Simulation summary

According to HSE06, Ru6 Si5 Ti1 (Cmmm) (-0.5% uniaxial strain along [010]) has a density of states within about 0.4 eV of the Fermi level of 0.092 states/eV per atom, an energy relative to the unstrained cell of 0.293 meV/atom and a uniaxial stress, positive in tension of -1.525 GPa.
At the r2SCAN level, Co1 Pt2 W1 (I4/mmm) (spins alternating (001) planes) shows a density of states within about 0.4 eV of the Fermi level of 0.846 states/eV per atom and a largest spin moment on one atom of 1.458 μB.
At the r2SCAN level, Cu1 O3 V1 (Im-3) (-0.8% biaxial strain in the (111) plane) shows a density of states within about 0.4 eV of the Fermi level of 0.489 states/eV per atom, an energy relative to the unstrained cell of 1.555 meV/atom and a mean in-plane stress, positive in tension of -3.048 GPa.
At the r2SCAN level, Co5 Cu1 Ti6 (Cmmm) (-2% biaxial strain in the (100) plane) shows a density of states within about 0.4 eV of the Fermi level of 0.699 states/eV per atom, a spin polarisation near the Fermi level of 45.17 % and a largest spin moment on one atom of 1.388 μB.
At the r2SCAN level, Co3PtN (P-4m2) (remark: not the ground state) shows a density of states within about 0.4 eV of the Fermi level of 0.989 states/eV per atom, a highest zone-centre vibration of the computed cell of 550.0 cm⁻¹, a largest spin moment on one atom of 1.708 μB and an orbital moment of the most magnetic element of 0.057 μB.
At the BLYP level, Ag2 B1 (Immm) (at 4 GPa) shows a density of states within about 0.4 eV of the Fermi level of 0.415 states/eV per atom.
At the HSE06 level, Ba3 Fe2 Se9 Sr1 (P3m1) (at 6 GPa) (remark: not the ground state; doubtful: the cell's symmetry or starting geometry may have kept it from a lower structure) shows a density of states within about 0.4 eV of the Fermi level of 0.437 states/eV per atom, a spin polarisation near the Fermi level of -4.48 % and a largest spin moment on one atom of 3.679 μB.
According to optB86b-vdW, C1 Ge1 Sn1 (Imma) (remark: doubtful: the cells may differ in a second way, such as a distortion that only some of them made, so their differences needn't come from the stated change) has a density of states within about 0.4 eV of the Fermi level of 0.265 states/eV per atom.
At the OFR2 level, Co1 Ir1 Ti8 (P2₁/m) (+2.25% shear strain between [001] and [100]) shows a density of states within about 0.4 eV of the Fermi level of 1.265 states/eV per atom.
At the r2SCAN-L level, F6 Li1 Ni1 Rb2 (Fm-3m) (spins alternating (111) planes) shows a density of states within about 0.4 eV of the Fermi level of 0.273 states/eV per atom and a largest spin moment on one atom of 0.884 μB.
At the LDA level, Al6 Cu1 Ni2 Pt3 (Cmmm) (-2.25% biaxial strain in the (001) plane) shows a density of states within about 0.4 eV of the Fermi level of 0.364 states/eV per atom.
According to vdW-DF-cx, YCo3 (R-3m) (+1.6% uniaxial strain along [0001]) has a density of states within about 0.4 eV of the Fermi level of 1.363 states/eV per atom, a spin polarisation near the Fermi level of -53.90 % and a largest spin moment on one atom of 1.362 μB. In experiments on unstrained YCo3 (R-3m), the ordered moment is 0.8 μB (single crystal, for Co, polarised neutron diffraction).
According to HSE06, Hf1 Mg3 Pt6 Ti2 (Cmmm) has a density of states within about 0.4 eV of the Fermi level of 0.285 states/eV per atom, a spin polarisation near the Fermi level of 15.69 % and a largest spin moment on one atom of 0.706 μB.
At the OFR2 level, Ge1 Pd1 Ti1 (Pnma) (at 10 GPa) shows a density of states within about 0.4 eV of the Fermi level of 0.398 states/eV per atom.
At the HSE06 level, Co2 Fe1 Mn1 Pd8 (P-31m) shows a density of states within about 0.4 eV of the Fermi level of 0.458 states/eV per atom, a spin polarisation near the Fermi level of -45.15 % and a largest spin moment on one atom of 4.303 μB.
According to SOGGA11, Hf1 Ta2 W8 (C2/m) has a density of states within about 0.4 eV of the Fermi level of 0.526 states/eV per atom.